When Co3Rh3W2 in Amm2 is calculated with DFT (PBEsol), the density of states within about 0.2 eV of the Fermi level is 0.666 states/eV per atom, the spin polarisation near the Fermi level is -7.58 % and the largest spin moment on one atom is 0.572 μB. When La2TiVO6 in P4/mmm is calculated with DFT (PBE), the lattice constant a is 3.937 Å, the lattice constant c is 7.858 Å, the density is 6.442 g/cm³ and the mean distance to the nearest neighbour is 2.121 Å. When CdLiP in F-43m (with the lattice vectors of LiZnP) is calculated with HSE06@PBE, the theoretical band gap is 1.69 eV. Experiment gives unstrained CdLiP (half-Heusler, F-43m) a band gap of 1.3 eV. When Ag2AuIrLu4 in R-3m (-2.4% uniaxial strain parallel to [0001]) is calculated with MACE-MPA-0 (machine-learned potential), the volume is 21.1 Å³ per atom. When kesterite-type Cu2NiS4Sn (biaxially strained by -0.75% in the (001) plane) is calculated with DFT (PBEsol), the lattice constant a is 5.215 Å, the lattice constant c is 10.77 Å, the density is 4.905 g/cm³, the mean distance to the nearest neighbour is 2.233 Å, the shortest distance from Cu to its first shell of neighbours is 2.254 Å and the longest distance from Cu to its first shell of neighbours is 2.260 Å. When AlIr2W in Fm-3m is calculated with DFT (r2SCAN), the density of states within about 0.2 eV of the Fermi level is 1.266 states/eV per atom and the mean Fermi velocity is 2.730 10⁵ m/s. We ran revPBE+D3(BJ) on Ag5In3Sb4 in Pmm2 (remark: doubtful: it includes the strain energy of another functional's geometry) and found that its formation energy is 0.09 eV per atom. We ran rSCAN on Ge4TeSe3 in R3m (+2.4% uniaxial strain along [0001]) and found that its theoretical smallest direct gap is 0.214 eV. When AuITe2 in Pmma is calculated with DFT (r2SCAN), the volume is 31.9 Å³ per atom. As measured, it has a volume of 30.24 Å³/atom (diffraction). When MgMn2Se3 in Cmcm (biaxially strained by +3% in the (001) plane) is calculated with DFT (PBEsol), the magnetic moment is 0.00 μB per atom. We ran DFT (LDA) on Cd3SeTe2 in P3m1 (at 6 gigapascals) and found that its lowest optical phonon at the zone centre (negative if imaginary) is 13.66 cm⁻¹. We ran HSEsol on 2H-CuO2Sc and found that its theoretical band gap is 3.74 eV. Experiment gives CuO2Sc (phase not stated) an optical gap of 3.3 eV.